{"compound": "hexagonal BiTeCl", "space_group": "P63mc", "system": "sheet, thickness of 2 layers", "method": "PBE+D3(BJ)", "remark": "doubtful", "electron affinity [eV]": 5.8}
{"compound": "monoclinic Sn3Ge3N8", "space_group": "C2", "system": "substitutional Al impurity at the Ge site (site 1 of 2), site fraction 1/6", "method": "DFT-r2SCAN", "total spin magnetic moment of the cell [μB]": 1, "maximum atom-resolved spin moment [μB]": 0.211}
{"compound": "YAuGe", "space_group": "P63mc", "system": "(11-20) surface, 4.4 Å film", "method": "DFT-PBEsol", "theoretical electronic band gap [eV]": 0.0, "experiment": "bulk YAuGe (P63mc): band gap 0 eV (a metal, no gap)"}
{"compound": "rhombohedral Sn2GeSi", "space_group": "R3m", "method": "PET-OMAD-S (machine-learned potential)", "remark": "without LO-TO splitting", "maximum zone-center phonon frequency (no LO-TO splitting) [1/cm]": 354}